Simulation summary

| Formula | Symmetry | System | Method | Calculated bandgap [eV] | experimental value |
|---|---|---|---|---|---|
| TiVO₄ | #109 | +2.25% biaxial strain in the (001) plane | r²SCAN | 0.00 | - |
| HfSi₆C₇ | #160 | - | PBE | 1.00 | - |
| ordered MoSe₁.₅Te₀.₅ | #156 | -0.8% biaxial strain in the (0001) plane | GW (G0W0@PBE) | 0.97 | MoSe1.5Te0.5 (alloy, P63/mmc): optical gap = 1.42 eV (1 layer, photoluminescence peak) |
| TiSi | Cmmm | -2.4% uniaxial strain along [001], other dimensions held | r²SCAN | 0.00 | unstrained TiSi (Pnma): band gap = 0 eV (metallic, no gap) |
| ScPb2TaO6 | P4/mmm | - | HSE06 | 3.12 | - |
| Ag₂CuIn | #156 | at 6 GPa | r²SCAN | 0.00 | - |
| rutile GeO₂ | #136 | +4.5% shear strain between [100] and [001] | PW91 | 1.22 | unstrained GeO2 (rutile, P42/mnm): band gap = 4.6 eV (single crystal, spectroscopic ellipsometry) |
| La₃MnBr₃ | #221 | spins ferromagnetic | PBE | 0.00 | - |
| In3AlP2Sb2 | R3m | - | SCAN | 0.00 | - |
| Ge₃Sb₂S₃Te₃ | #8 | - | PBEsol | 0.16 | - |
| TaSbS₈ | #89 | - | MS2 | 0.39 | - |
| LaYAl₂O₆ | #155 | -1.6% biaxial strain in the (0001) plane | HSE06@PBE | 6.52 | - |
| Hf4ZnSi | I422 | +2% uniaxial strain along [110] | PBE | 0.00 | - |
| MoSeTe | - | sheet, +1% biaxial strain in its plane | HSE06@PBE | 1.76 | - |
| TiO₂ | #180 | - | HSE06 | 4.88 | TiO2 (phase not stated): band gap = 3.03 eV (300 K) |
| Ca₂InTaO₆ | #87 | on the lattice of Sr2InTaO6 | r²SCAN | 4.31 | - |
| AlB3N4 | Imm2 | - | vdW-DF-C09 | 2.30 | - |
| In₃PAsSb | #8 | +1.2% biaxial strain in the (100) plane | PBE | 0.00 | - |
| SnSSe | - | sheet, on the lattice of TiSSe | HSE03 | 0.67 | - |
| InAlO3 | R32 | R32 order with 88% unlike pairs | PBE | 2.33 | - |
| Nb₂O₅ | #8 | - | r²SCAN | 2.96 | Nb2O5 (amorphous): band gap = 3.4 eV |
| SnSi₂O₆ | #5 | - | GW (G0W0@PBEsol) | 6.10 | - |
| NaSb | #216 | - | MS2 | 0.00 | NaSb (P21/c): band gap = 0.82 eV |
| NaMgBO₃ | #15 | -0.5% uniaxial strain along [100] | HSE06@PBE | 5.38 | - |